Computed values

formula	space group	system	functional	remark	result	experiment
CuNCO	Cmcm	-	HSE06+D3	-	computed band gap 3.2 eV	-
α-Sb2Te3	-	[1-100], [11-20] shear strain component = +3.6%	MACE-MPA-0+D3(BJ) (machine-learned potential)	-	energy relative to the unstrained cell 2.844 meV/atom; shear stress 0.802 GPa	-
W5Mo4 intermetallic	I4/mmm	under biaxial strain of -1% in the (100) plane	PET-OMAD-S (machine-learned potential)	-	energy relative to the unstrained cell 4.416 meV/atom; mean in-plane stress, positive in tension -4.616 GPa	-
V10InGa	C2/m	-1% biaxial strain in the (100) plane	DFT-PBEsol	-	density of states within about 0.4 eV of the Fermi level 0.949 states/eV per atom; energy relative to the unstrained cell 2.554 meV/atom; mean in-plane stress, positive in tension -3.063 GPa	-
Al3In2N2Sb3	R3m	-	DFT (r2SCAN)	-	formation energy 0.1 eV/atom	-
Cs2Sb2SeTe3	P1	-	DSH	-	computed band gap 2.3 eV	-
Pd3Hf	Pm-3m	-	PET-OMAD-S (machine-learned potential)	-	shear modulus (Hill average) 90.97 GPa; Young's modulus (Hill average) 232.8 GPa; elastic constant C11 269.6 GPa; elastic constant C12 129.4 GPa; elastic constant C44 108.3 GPa; highest zone-centre vibration of the computed cell 205.0 cm⁻¹	-
AuPd2In3 intermetallic	P4/mmm	-	rVV10	-	density of states within about 0.2 eV of the Fermi level 0.313 states/eV per atom	-
PtPdSn intermetallic	C2/m	-	DFT (r2SCAN)	-	density of states within about 0.2 eV of the Fermi level 0.437 states/eV per atom	-
titanium tungsten carbide TiWC	I4_1md	-	hybrid DFT (HSE06)	-	computed band gap 0.0 eV	-
ordered GaAs0.8P0.2	Imm2	-	DFT (r2SCAN)	doubtful	lowest optical phonon at the zone centre (negative if imaginary) 68.73 cm⁻¹	-
CSi	P-6m2	+0.5% [11-20] uniaxial strain	GFN1-xTB (tight binding)	-	computed band gap 2.2 eV	unstrained CSi (4H, P63mc): band gap 3.2 eV (300 K)
AcNa2S3TeY	Pm	-	rVV10	doubtful: it includes the strain energy of another functional's geometry	energy of mixing from Na2AcYS4 and Na2AcYTe4 in the P2/m structure 6.843 meV/atom	-
ordered Zr0.25Ti0.75S2	R-3m	under 6 GPa pressure	optB88-vdW	doubtful	lowest optical phonon at the zone centre (negative if imaginary) 64.21 cm⁻¹	-
CaCoOS	Cmc2_1	[010], [100] shear strain component = +1.5%	r2SCAN+rVV10	-	largest spin moment on one atom 2.240 μB; energy relative to the unstrained cell 0.455 meV/atom; shear stress 0.592 GPa	unstrained CaCoOS (P63mc): ordered moment 2.72 μB (for Co, 8 K, neutron powder diffraction)
BaCaAu2Ag2 intermetallic	P-3m1	under 2 GPa pressure	DFT-PBEsol	-	volume 24 Å³/atom	-
lanthanum yttrium hafnium oxide LaY2HfO	P4/mmm	-	DFT-PBEsol	-	phonon-limited resistivity at 300 K 50 μΩ cm	-
Cu2Se3Si	Imm2	under 0.5 GPa pressure	HSEsol	doubtful	computed smallest direct gap 0.680 eV	-
WCu3 intermetallic	P6_3/mmc	-	vdW-DF2	-	computed band gap 0.0 eV	-
scandium indium telluride ScInTe2	C2/m	-	r2SCAN+SOC	-	volume 31 Å³/atom	-
Zr2Au3In2 intermetallic	R-3m	-	DFT (r2SCAN)	-	volume 22 Å³/atom	-
titanium carbide Ti2C	P-3m1	-	PBEsol+DMFT	-	largest lasting moment of a d shell in the paramagnet 0.117 μB; largest instantaneous moment of a d shell 1.561 μB; mass enhancement of the quasiparticles 1.132	-
Pd4Ni	I4/mmm	+2% uniaxial strain along [110], other dimensions held	PBEsol+DMFT	-	largest lasting moment of a d shell in the paramagnet 0.697 μB; largest instantaneous moment of a d shell 1.073 μB; mass enhancement of the quasiparticles 1.611	-
NbIr2Ga intermetallic	I4/mmm	-	DFT-PBEsol	-	elastic Debye temperature 314.7 K	-